monoclinic indium digermanate (In2Ge2O7) (space group P21, #4), spin-unpolarized / r2SCAN / atomic volume 12.8 Å^3/atom [experiment: In2Ge2O7 (C2/m): volume = 12.73 Å³/atom (300 K, diffraction)]
cubic Ca3LaTe4 (space group Pm-3m, #221) / r2SCAN / B0 45 GPa